First-principles data

At the CHGNet 0.3.0 (machine-learned potential) level, WCu5 (P6322, No. 182) (+3.6% [1-100]/[11-20] shear strain) shows an energy relative to the unstrained cell of 1.051 meV/atom and a shear stress of 0.789 GPa. At the DFT-PBEsol level, Ba2MnVSb4 (I-4m2, No. 119) (under biaxial strain of +3% in the (001) plane) (remark: not the ground state) shows a strain normal to the (001) plane of -3.077 %. According to DFT-PBEsol, CdCuSn2O6 (R3) has a density of states at the Fermi level of 0.360 states/eV per atom, a spin polarisation near the Fermi level of -99.99 % and a largest spin moment on one atom of 0.623 μB. At the DFT-PBEsol level, SrCd3F8 (Pm-3m, No. 221) (at a pressure of 2 GPa) shows a lowest optical phonon at the zone centre (negative if imaginary) of 71.96 cm⁻¹, a mean electronic relative permittivity of 2.706, a long-wavelength refractive index (mean over directions) of 1.645 and a birefringence (extraordinary less ordinary index) of 0.000. At the rSCAN level, MnPt2Al (Fm-3m, No. 225) shows a density of states within about 0.2 eV of the Fermi level of 0.423 states/eV per atom, a mean Fermi velocity of 7.972 10⁵ m/s, a spin polarisation near the Fermi level of -16.90 % and a largest spin moment on one atom of 4.041 μB. According to DFT-PBEsol, CsTiF3 (Pm-3m, No. 221) has a formation energy of -2.78 eV per atom. According to PBE+D3(BJ), PdSeTe (P3m1, No. 156) has a density of 8.094 g/cm³, a mean distance to the nearest neighbour of 2.612 Å, a lattice constant a of 3.907 Å, a lattice constant c of 4.858 Å and a mean distance from the Pd site to its 6 nearest neighbours of 2.625 Å. According to PET-MAD-S 1.6 (machine-learned potential), ScNbSi2 (Pmn21, No. 31) (under biaxial strain of +2.4% in the (010) plane) has a lowest optical phonon at the zone centre (negative if imaginary) of 131.3 cm⁻¹. According to DFT-PBEsol, Mg2LaPt9 (R-3m, No. 166) has a volume of 17.6 Å³ per atom. At the revPBE level, Hf3ZrO8 (P-4m2, No. 115) (uniaxially strained by +1.5% along [100]) shows a calculated smallest direct gap of 4.378 eV. According to PBEsol+D3, MgZnBr4 (P2/m, No. 10) has a calculated smallest direct gap of 3.564 eV. According to WC, K2PtH6 (Fm-3m, No. 225) (under biaxial strain of -1.2% in the (110) plane) has a calculated band gap of 3.94 eV. At the DFT-r2SCAN level, GeSn4C (Imm2) shows a density of states within about 0.2 eV of the Fermi level of 0.290 states/eV per atom. At the DFT-r2SCAN level, Ba2SrTi3O9 (Cmmm, No. 65) (uniaxially strained by +1.6% along [100], zero transverse strain) shows an energy relative to the unstrained cell of 3.058 meV/atom and a uniaxial stress, positive in tension of 5.289 GPa. According to DFT (LDA), NaCl-type WN has a formation energy of -0.09 eV per atom. As measured, WN (phase not stated) has a formation enthalpy of -24 kJ/mol, or -0.124 eV/atom. At the SevenNet-0 (machine-learned potential) level, CaCuP (P63/mmc, No. 194) (under biaxial strain of +0.5% in the (0001) plane) shows a volume of 18.7 Å³ per atom. According to DFT-PBEsol, ZrTi2VSi4 (Pmmm, No. 47) (at a pressure of 20 GPa) has a volume of 13.1 Å³ per atom. At the SevenNet-0 (machine-learned potential) level, Li8SnO6 (R-3, No. 148) shows a volume of 9.1 Å³ per atom. In the lab, it shows a volume of 8.77 Å³/atom (diffraction). According to PBE+D3(BJ), KO4Cl (F-43m, No. 216) has a volume of 17.7 Å³ per atom. As measured, it has a volume of 17.37 Å³/atom (diffraction). At the revPBE level, MnO (P42/mmc, No. 131) (remark: not the ground state) shows a volume of 12.2 Å³ per atom. Experimentally, MnO (Fm-3m) has a volume of 10.98 Å³/atom (diffraction). At the PET-MAD-S 1.6 (machine-learned potential) level, Ge2SiC (Pmm2, No. 25) (uniaxially strained by +1% along [010]) (remark: doubtful: it relaxed to a cell whose proportions differ from the given one's by over 8%) shows a lowest optical phonon at the zone centre (negative if imaginary) of 145.4 cm⁻¹. According to MACE-MPA-0 (machine-learned potential), MoReSe4 (P-6m2, No. 187) (remark: doubtful: it includes the strain energy of another functional's geometry) has a formation energy of -0.35 eV per atom. According to DFT (LDA), As (Pm-3m, No. 221) has an elastic constant C44 of 23.99 GPa, a Poisson's ratio (Hill average) of 0.298, a longitudinal speed of sound in a polycrystal of 4.790 km/s, a transverse speed of sound in a polycrystal of 2.568 km/s and an elastic Debye temperature of 315.3 K. As measured, As (rhombohedral, R-3m) has a Debye temperature of 285 K (mean value). According to LAK, InAlSb2 (R3m, No. 160) (at a pressure of 1 GPa) has a calculated band gap of 1.00 eV. According to RPBE, FeCoPtNi (Pmmm) has a net magnetic moment of 1.40 μB per atom. Measurements on Fe0.25Co0.25Ni0.25Pt0.25 (alloy, Fm-3m) find a saturation moment per atom of 1.456 μB (50 K, isothermal magnetization curve). According to DFT-PBEsol, PbSiCSn (Cm, No. 8) (at a pressure of 0.5 GPa) has a density of states within about 0.4 eV of the Fermi level of 0.335 states/eV per atom. At the DFT-PBEsol level, Mg2Zn5O7 (Cm, No. 8) shows a volume of 11.8 Å³ per atom. According to PBE+D3, Cu2SbBr (P3m1, No. 156) (at a pressure of 2 GPa) has a density of states within about 0.4 eV of the Fermi level of 0.384 states/eV per atom. At the DFT-PBE level, PtCoOSe (R3m, No. 160) (uniaxially strained by +2.25% along [1-100]) shows a mean Fermi velocity of 3.109 10⁵ m/s, an energy relative to the unstrained cell of 2.233 meV/atom and a uniaxial stress, positive in tension of 2.397 GPa. At the DFT (LDA) level, Sc2YInO6 (Cm) shows a volume of 12.6 Å³ per atom. According to DFT-PBEsol, an isolated sheet of Ge2CO2 (strained +3% along both in-plane axes) has a calculated smallest direct gap of 1.540 eV. According to PBE+SOC, an isolated sheet of MoO3 (strained +1.5% along both in-plane axes) has an electron affinity of 6.43 eV.